PBE+D3(BJ) predicts that Sn4S4Se3Te (P3m1) has a mean atomic volume of 24.6 Å^3/atom.

Tersoff (force field) predicts that Ge₇Si₅ (P3m1, #156) has a mean atomic volume of 21.5 Å^3/atom.

PW91 predicts that RuHfSi₄ (Amm2, #38) (at 4 GPa) has a mean atomic volume of 14.6 Å^3/atom.

GGA-PBEsol gives Co₃Ti₃Si₂Ge (P-6, #174) ((0001) biaxial strain, ε = +1%) a mean atomic volume of 12.9 Å^3/atom.

GGA-PBEsol predicts that Y2SiWO8 (I-4) (+0.5% uniaxial strain along [001]) has a mean atomic volume of 11.5 Å^3/atom.

GGA-PBE gives GaInZn₂O₅ (P6₃/mmc, #194) ((0001) biaxial strain, ε = +1.5%) a mean atomic volume of 12.5 Å^3/atom.

rVV10 predicts that MoPtSe4 (P-6m2) has a mean atomic volume of 22.1 Å^3/atom.

GGA-PBEsol predicts that dolomite-type BaB₂TiO₆ (uniaxially strained by +1% along [0001]) has a mean atomic volume of 12.0 Å^3/atom. In the lab, unstrained BaB2TiO6 (R-3) shows a volume of 11.92 Å³/atom (diffraction).

MACE-MPA-0 (machine-learned potential) gives YNi2B2C (I4/mmm) (-3% uniaxial strain along [001]) a mean atomic volume of 10.7 Å^3/atom.

GGA-PBEsol gives Ni₄Pt₃IrSi₈ (Pm, #6) (uniaxially strained by +1.6% along [100]) a mean atomic volume of 13.4 Å^3/atom.

rSCAN gives AlGa₂Sb₃ (I-4m2, #119) a mean atomic volume of 29.1 Å^3/atom.

GGA-PBEsol predicts that Nb₂SrBa₃O₉ (P-3m1, #164) (uniaxially strained by -1% along [0001]) has a mean atomic volume of 15.4 Å^3/atom. When unstrained Nb2SrBa3O9 (P63/mmc) is measured, the volume is 16.33 Å³/atom (diffraction).

PET-MAD-S 1.6 (machine-learned potential) gives CsCl-type cobalt aluminide (at 5 GPa) a mean atomic volume of 10.9 Å^3/atom.

GGA-PBEsol predicts that BiAlO3 (Cm) has a mean atomic volume of 12.9 Å^3/atom.

LDA gives 4H-zinc sulphide a mean atomic volume of 18.7 Å^3/atom. In the lab, it shows a volume of 19.81 Å³/atom (4-layer polytype, diffraction).

GGA-PBEsol predicts that AlGa₃N₂P₂ (Cmm2, #35) ((001) biaxial strain, ε = +3.6%) has a mean atomic volume of 15.7 Å^3/atom.